How well do first-principles methods describe GdCuS2 (P21/c)?

Volume
- calculated, r2SCAN: 18.94 Å³/atom
- calculated, PBE: 19.16 Å³/atom
- calculated, r2SCAN+rVV10: 18.66 Å³/atom
- calculated, HSE06: 19.09 Å³/atom
- calculated, PBE+U: 19.23 Å³/atom
- calculated, r2SCAN+D3: 18.55 Å³/atom
- calculated, PBEsol: 18.15 Å³/atom
- calculated, MACE-MPA-0 (machine-learned potential): 19.2 Å³/atom
- measured: 18.79 Å³/atom (diffraction)